Computed values

Crystal  Symmetry  System  Theory  Remark  Result  measured
TiMoC  I41md  -  LDA  -  mean density of states in a window of roughly ±0.2 eV centred on EF 0.722 states/eV per atom  -
ordered Sc0.5In0.25Al0.25N  #123  neutral point defect Sc_{Al}, 32-atom simulation cell  r2SCAN  -  theoretical maximum bandgap in the neighbourhood of the Fermi energy 1.163 eV; theoretical energy gap between occupied and unoccupied states 1.163 eV  -
rock-salt InN  Fm-3m  -  HSE06  -  polycrystalline shear modulus in the Voigt-Reuss-Hill approximation 112.3 GPa; VRH-averaged elastic modulus E 282.2 GPa; elastic stiffness constant C11 302.7 GPa; elastic stiffness constant C12 138.0 GPa; elastic stiffness constant C44 138.3 GPa; polycrystalline Poisson's ratio ν (Hill average) 0.256  -
B19 WIr  #51  -  r2SCAN  -  heat of formation -0.30 eV per atom  -
Ca-In-Ga compound Ca3InGa  #63  (001) slab, 7.9 Å thick film  MACE-MPA-0 (machine-learned potential)  -  surface energy γ 0.56 J/m²  -
ScZrPtPd  -  (110) film, about 9 Å thick, with Ag for the outermost Pd  r2SCAN  -  mean density of states in a window of roughly ±0.2 eV centred on EF 0.805 states/eV per atom  -
silver copper fluoride (AgCuF6)  #149  neutral point defect V_{F}, 24-atom simulation cell  r2SCAN  -  average nearest-neighbor outward relaxation at the defect site 0.081 Å; maximum host-atom displacement Δr_max 0.304 Å  -
V-Co-Rh-Pt compound V4Co5RhPt2  #8  -  optPBE-vdW  -  heat of formation -0.26 eV per atom  -
yttrium copper oxide (YCu6O8)  #225  point defect B_{O}, site fraction 1/32  PBEsol  -  ΔE_sub -0.12 eV  -
hafnium telluride (Hf3Te2)  #139  vanadium-on-Hf substitution (10-fold site), site fraction 1/15  HSE06+D3(BJ)  -  mean density of states in a window of roughly ±0.4 eV centred on EF 0.348 states/eV per atom  -
Ag2GaGeTe4  #82  point defect Al_{Ga}, site fraction 1/4  PBEsol  -  mean density of states in a window of roughly ±0.4 eV centred on EF 0.313 states/eV per atom  -
Ir-Co-Al compound Ir5CoAl4  -  thin film exposing the (110) face, thickness ≈ 8 Å, Ni substituted for the outermost Co  HISS  -  mean density of states in a window of roughly ±0.2 eV centred on EF 0.242 states/eV per atom  -
Ta2Ru3Si2  R3m  neutral Si-on-Ru antisite (site 1 of 3), 28-atom cell  r2SCAN  -  average nearest-neighbor outward relaxation at the defect site -0.011 Å; maximum host-atom displacement Δr_max 0.196 Å  -
Co-Al compound Co4Al13  #58  point defect Hg_{Al} (site 8 of 15), site fraction 1/78  HISS  -  mean density of states in a window of roughly ±0.4 eV centred on EF 0.212 states/eV per atom  -
ZnHgGe2P2As2  P1  -  PBEsol  -  vt (polycrystal) 2.575 km s⁻¹; Debye temperature derived from elastic moduli 303.0 K  -
Pt-Sn-Bi compound Pt2SnBi  -  thin film exposing the (001) face, ~15 Å slab cut parallel to the {10-10} planes of the hexagonal parent structure  optB88-vdW  -  theoretical bandgap 0.00 eV  -
V6MoFe  Pm-3  -  PBEsol  -  mean density of states in a window of roughly ±0.4 eV centred on EF 1.093 states/eV per atom  -
Sc-Ru-Rh compound Sc5Ru4Rh  #123  (110) slab, 4.5 Å thick film  r2SCAN  -  mean density of states in a window of roughly ±0.2 eV centred on EF 0.735 states/eV per atom  -
delafossite CuGaO2  R-3m  (10-10) surface, 6.9 Å film  HSE06  -  theoretical bandgap 0.00 eV  bulk CuGaO2 (R-3m): band gap = 2.55 eV (powder, optical absorption)
hafnium vanadium gold carbide (Hf2VAuC)  #123  -  r2SCAN  doubtful: two programs disagree under PBEsol  maximum spin magnetic moment on a single atom 1.296 μ_B  -
14H-plumbous iodide  -  free-standing 2D crystal, 1-layer  r²SCAN+rVV10  -  cleaving energy 0.18 J/m²  -
rubidium potassium sodium antimonide (RbKNaSb)  #164  (10-10) slab, 9.7 Å thick film  r2SCAN  -  conduction band minimum below the vacuum level 2.12 eV  -
zirconium nitride (Zr4N5)  #12  neutral point defect V_{N} (6-fold site), 27-atom supercell, N-rich conditions  r2SCAN  -  formation enthalpy 4.14 eV  -
ZrSe2Br2  P-1  -  r²SCAN+D3(BJ)  -  directionally averaged hole effective mass (harmonic mean) 1.504 m_e  -
Pd-Au-In compound PdAu6In2  #12  (001) slab, 8.0 Å thick film  HSE06  doubtful: it includes the strain energy of another functional's geometry  surface energy γ 0.99 J/m²  -
ZrAsS  #12  neutral point defect V_{S}, 30-atom simulation cell  HISS  -  mean density of states in a window of roughly ±0.4 eV centred on EF 0.149 states/eV per atom  -
Ba-Ag-Sn compound Ba3Ag2Sn2  #12  (001) slab, 7.8 Å thick film  HSE06  doubtful: it includes the strain energy of another functional's geometry  surface energy γ 0.61 J/m²  -
zirconium nitride (Zr3N2)  #160  (11-20) slab, 9.6 Å thick film  PBEsol  -  electron work function 3.25 eV  -
AuCuSn2  P-3m1  (10-10) surface, 7.3 Å film  HSE06  doubtful: it includes the strain energy of another functional's geometry  surface energy γ 0.73 J/m²  -
Al5N4As  #8  point defect In_{Al} (next to 4 N), site fraction 1/15  SOGGA  -  ΔE_sub 2.79 eV  -
Ga7NAs6  I-4m2  Al substituting for Ga (site 2 of 4), 1 in 14  PBEsol+D3(BJ)  doubtful: it includes the strain energy of another functional's geometry  ΔE_sub -0.17 eV  -
indium orthotantalate (InTaO4)  #30  neutral point defect O_{i}, 24-atom supercell, referenced to the pure elements  MACE-MPA-0 (machine-learned potential)  -  formation enthalpy 1.82 eV  -